Computed values

| crystal | space group | case | theory | atomic volume [Å³ per atom] | expt. |
|---|---|---|---|---|---|
| Pt3NiCo5 | P31m, No. 157 | - | SOGGA11 | 13 | - |
| NbRh2Zn | I4/mmm | - | DFT-HSE06 | 14 | - |
| In2Au | Fm-3m, No. 225 | - | DFT-r2SCAN | 24 | volume 22.91 Å³/atom (diffraction) |
| ZnTi2N | Cmcm, No. 63 | - | SevenNet-l3i5 (machine-learned potential) | 13 | - |
| CsCd2GaSe4 | I-42m | - | optB86b-vdW+U | 29 | - |
| AlSc2Y2N5 | R-3m, No. 166 | - | PET-OMat-S (machine-learned potential) | 12 | - |
| L12 ZrRh3 | Pm-3m | +3.6% biaxial strain in the (111) plane | DFT-PBEsol | 16 | unstrained ZrRh3 (Pm-3m): volume 15.14 Å³/atom (diffraction) |
| InAg5 | R32, No. 155 | - | HSE03 | 18 | - |
| V5Nb | C2/m, No. 12 | - | r²SCAN+D3(BJ) | 14 | - |
| NaSeO4 | P-1, No. 2 | - | DFT-r2SCAN | 14 | - |
| WSeTe | Pm, No. 6 | - | PET-OMAD-S+D3(BJ) (machine-learned potential) | 21 | - |
| AlAgP2Se5S | P1, No. 1 | - | BEEF-vdW | 25 | - |